| crystal | space group | case | method | volume [Å³ per atom] | observed |
|---|---|---|---|---|---|
| LiY2H6 | Immm | - | r²SCAN | 11.4 | - |
| B1 lithium bromide | - | spin-restricted | r2SCAN+rVV10 | 20.1 | LiBr (Fm-3m): volume = 20.81 Å³/atom (diffraction) |
| La2NiAlO6 | C2/m | - | r2SCAN+U | 11.2 | - |
| Na2Ti2TeO8 | P4_32_12 | - | r2SCAN+rVV10 | 13.4 | - |
| potassium hexafluoroyttrate | Fm-3m | - | r2SCAN+rVV10 | 19.5 | - |
| VCoAs | Pnma | spin-restricted | GGA-PBE | 12.8 | - |
| YbTa2O6 | P-31m | - | r²SCAN | 13.1 | - |
| Fe2Ru(CN)6 | P-31m | - | r²SCAN | 13.6 | - |
| vanadium monoxide | R3m | - | r2SCAN+U | 10.2 | VO (Fm-3m): volume = 8.57 Å³/atom (diffraction) |
| Rb2LiInF6 | Fm-3m | - | r²SCAN | 14.7 | - |
| CoIr4Al5 | R-3m | - | r²SCAN | 13.2 | - |
| Li2Hg2O3 | Fmm2 | spin-restricted | r²SCAN | 14.9 | - |
| ErIr2Si2 | I4/mmm | - | r²SCAN | 16.2 | - |
| CaPtAu4 | P6_3mc | - | r²SCAN | 19.3 | - |
| Cs2SrMn4As4 | I4/mmm | - | r2SCAN+rVV10 | 25.0 | - |
| KInP2 | C2221 | - | r2SCAN+rVV10 | 27.4 | - |